| Crystal | Symmetry | System | experiment | Functional | Remark | Result |
|---|---|---|---|---|---|---|
| Ga2InAs2Sb | P3m1 | - | - | GAM | doubtful: differences from other cells or methods may come from unequal k-meshes, smearings or other settings | bulk modulus 41 GPa |
| monoclinic Cd2Ca3Ge4 | C2/m, No. 12 | - | - | GGA-PBEsol | - | formation energy -0.5 eV per atom |
| α-lead(II) oxide | P4/nmm, No. 129 | +2% axial strain along [100] at fixed cross-section | unstrained PbO (P4/nmm): smallest direct gap 2.84 eV (300 K, optical absorption) | r²SCAN+rVV10 | - | calculated smallest direct gap 2.636 eV |
| orthorhombic ZnMnF4 | Pnc2, No. 30 | - | - | GGA-PBEsol | not the ground state | volume 12 Å³ per atom |